Simulation summary

DFT (r2SCAN) run on orthorhombic Li₂MgBr₃Cl (#38) finished: directionally averaged hole effective mass (harmonic mean) = 1.018 m_0, frequency of the highest optical mode at Γ in the computed cell = 348.4 cm^-1, energy of mixing ΔE_mix (reference states: Li₂MgBr₄ and Li₂MgCl₄, both in space group Cmmm) = 5.623 meV per atom
PET-OMAD-S (machine-learned potential) run on tetragonal AgAuGa₂Se₄ (#82) finished: cell volume per atom = 24 Å³/atom
PET-OMAD-S (machine-learned potential) run on rhombohedral Mo₂Si₃C₅ (#160) finished: cell volume per atom = 11 Å³/atom
OFR2 run on vacancy-ordered double perovskite cesium hexachlorotellurate(IV) finished: cell volume per atom = 31 Å³/atom; vs experimental value: volume 31.69 Å³/atom (diffraction)